First-principles data

* HfTi2Nb2C4As in P63/mmc: PBEsol bulk elastic modulus 244 GPa
* Ba8Sb2Te2S3 in C2/m: r2SCAN+rVV10 bulk elastic modulus 30 GPa
* Sb2Te3 in P-3c1: r2SCAN+rVV10 bulk elastic modulus 26 GPa; vs expt.: Sb2Te3 (R-3m): bulk modulus 44.8 GPa (single crystal)
* Zr4Mn3Fe3Si2 in P-6m2: r2SCAN bulk elastic modulus 116 GPa
* WMoOsB in Cmc21: r2SCAN bulk elastic modulus 341 GPa
* LiNi3O4 in Pm-3m: r2SCAN bulk elastic modulus 207 GPa
* Ti6BAs2 in P-62m: r2SCAN bulk elastic modulus 156 GPa
* bismuth dioxide (BiO2) in C2/c: r2SCAN+D4 bulk elastic modulus 88 GPa
* Ba3Sn2RuO9 in P4/mmm: r2SCAN bulk elastic modulus 163 GPa
* neodymium aluminate (NdAlO3) in Cmcm: r2SCAN bulk elastic modulus 127 GPa
* Ag6Mn5FeF36 in P-1: r2SCAN+U bulk elastic modulus 31 GPa
* NaIrS2 in P-3m1: r2SCAN bulk elastic modulus 81 GPa
* Y2ZnSe4 in P63mc: r2SCAN+rVV10 bulk elastic modulus 62 GPa
* ErGa in Cmcm: r2SCAN bulk elastic modulus 77 GPa
* Ni2Ge2P in P21/m: PBEsol bulk elastic modulus 132 GPa
* Mg2SeS in P-4m2: r2SCAN bulk elastic modulus 54 GPa
* SrMo2O7 in P-1: r2SCAN bulk elastic modulus 49 GPa
* Ge3Ir2S3 in R-3: r2SCAN bulk elastic modulus 128 GPa
* Cr9S14 in P6/m: r2SCAN bulk elastic modulus 33 GPa
* thorium monoselenide (ThSe) in Fm-3m: r2SCAN+rVV10 bulk elastic modulus 111 GPa; vs expt.: bulk modulus 125 GPa (high-pressure X-ray diffraction)
* TiRe2Si2 in I4/mmm: r2SCAN bulk elastic modulus 256 GPa
* Mn2Co2Ni2SnGe in Amm2: r2SCAN bulk elastic modulus 156 GPa
* Hf2HSe in P4/nmm: r2SCAN+rVV10 bulk elastic modulus 80 GPa
* KMoO3 in Cmcm: r2SCAN bulk elastic modulus 108 GPa
* Sc3AsSe in P4/nmm: PBEsol bulk elastic modulus 89 GPa
* Tm2Fe2Br in P63/mmc: r2SCAN bulk elastic modulus 68 GPa
* Ba2VI6 in P21/c: r2SCAN+U+rVV10 bulk elastic modulus 21 GPa
* La3Bi5O12 in C2/m: r2SCAN bulk elastic modulus 64 GPa
* Mg11Zn4TiS16 in P1: r2SCAN bulk elastic modulus 64 GPa
* Mo24N13 in Pm: r2SCAN bulk elastic modulus 321 GPa
* Nb3GeC2 in P63/mmc: r2SCAN bulk elastic modulus 226 GPa
* Hf2Pd12Cu2I3 in P-4m2: r2SCAN+rVV10 bulk elastic modulus 97 GPa